HLE16 run on Al1 N4 Y3 in Pm-3m, #221 (remark: doubtful: the gap is so narrow that the bands may be crossed or inverted) finished: theoretical band gap = 0.0 eV
HSE06 run on NiAs-type niobium monosulfide(10-10) in P6_3/mmc, #194, 16.9 Å slab finished: theoretical band gap = 0.0 eV
HSE12+SOC run on Sr2In3Bi2 in C2/m, (100) surface, 11.2 Å film finished: theoretical band gap = 0.0 eV
HSE06+D3 run on S3 Se1 Zr2 in Pmn2_1, #31, two-dimensional (2D) nanosheet, 4-layer finished: theoretical band gap = 1.4 eV
optPBE-vdW run on Ge1 Hf2 in I4/mcm, #140 finished: theoretical band gap = 0.0 eV; vs observed: band gap 0 eV (metallic, no gap)
HSE12s+SOC run on TaRuRhGe in I-4m2, (100) surface, 4.0 Å film finished: theoretical band gap = 0.0 eV
r2SCAN+SOC run on Y8ZnAl2 in C2/m, (010) surface, 7.6 Å film finished: theoretical band gap = 0.0 eV
r2SCAN run on Sc2Ti2MoAl3 in F222 finished: theoretical band gap = 0.0 eV
HSE06 run on Ag2 Mg6 Pt1(10-10) in P-3m1, #164, 12.2 Å slab finished: theoretical band gap = 0.0 eV
HSE12 run on Hg2 Se3 Te2 Zn3 in R3m, #160 finished: theoretical band gap = 0.4 eV
HSE06 run on In2 Rh1(311) in Fm-3m, #225, 11.4 Å slab finished: theoretical band gap = 0.0 eV
HSE06 run on Zn1 Zr5 in P4/mmm, #123 finished: theoretical band gap = 0.0 eV
HSE06 run on AuAgSb in F-43m, (110) surface, 9.1 Å film finished: theoretical band gap = 0.0 eV
HSEsol run on Sr3AsSb in Pmmn, (100) surface, 4.7 Å film finished: theoretical band gap = 0.5 eV
sX-LDA run on AgZnPS2O2 in C2 finished: theoretical band gap = 3.1 eV
PBEsol run on I1 Rh1 Se1 in P2_1/m, #11, two-dimensional (2D) nanosheet, 1-layer slab finished: theoretical band gap = 1.0 eV